First-principles data

vanadium monotelluride (VTe) [No. 63] was studied in DFT-HSE06, where its calculated band gap equals 0.33 eV.
Within DFT-PBEsol, a 2D sheet of Pb2SeTe (remark: doubtful) is found to have an ionization potential of 4.42 eV.
LiNbPt2 [No. 123] ((001) biaxial strain, ε = +1%) was studied in SevenNet-0 (machine-learned potential), where its volume equals 15.5 Å³/atom.
Within PET-OMat-S (machine-learned potential), Hf3FeCo2 [P4/mmm] is found to have a volume of 15.6 Å³/atom.
Within WC, TiCoRhSi [No. 65] ((001) plane strained biaxially by +2%, remaining dimensions unchanged) is found to have a density of states within about 0.4 eV of the Fermi level of 0.674 states/eV per atom.
Within DFT-PBEsol, Co2O [No. 58] (cell parameters taken from Co2N) is found to have a density of states within about 0.4 eV of the Fermi level of 1.190 states/eV per atom, a spin polarisation near the Fermi level of -52.19 % and a largest spin moment on one atom of 1.796 μB.
Within r2SCAN+rVV10, Cs4CrGeBr12 [No. 166] is found to have a density of states within about 0.4 eV of the Fermi level of 0.910 states/eV per atom, a spin polarisation near the Fermi level of 23.51 % and a largest spin moment on one atom of 2.580 μB.
Within DFT-PBEsol, TiMoCo3Pt3 [No. 115] is found to have a formation energy of -0.33 eV/atom.
As measured, PdS2 (Pbca) at ambient pressure has a band gap of 0.7 eV. pyrite-type palladium disulfide (at 4 GPa) was studied in DFT-PBEsol, where its calculated band gap equals 0.00 eV.
Within DFT-PBEsol, LaCo2 [Fd-3m] (spins ferromagnetic) is found to have a volume of 15.1 Å³/atom.
Within B3PW91, TlSbSeTe [No. 160] is found to have a calculated band gap of 0.76 eV.
Within DFT-r2SCAN, Mg3Al2S6 [No. 146] is found to have an electron effective mass of 0.32 m_e.
In the lab, unstrained Cu3SbS4 (famatinite, I-42m) shows a band gap of 0.74 eV (298 K). Within DFT-r2SCAN, famatinite (Cu3SbS4) (-1.6% axial strain in the [110] direction) is found to have a calculated band gap of 0.00 eV.
Within HSE03, BaSc2FeO6 [No. 148] is found to have a calculated band gap of 2.61 eV.
Within DFT-PBEsol, Pt2NiAgGa4 [No. 6] is found to have a formation energy of -0.39 eV/atom.
Cu2CaSiTe4 [No. 121] was studied in DFT-PBEsol, where its volume equals 28.8 Å³/atom.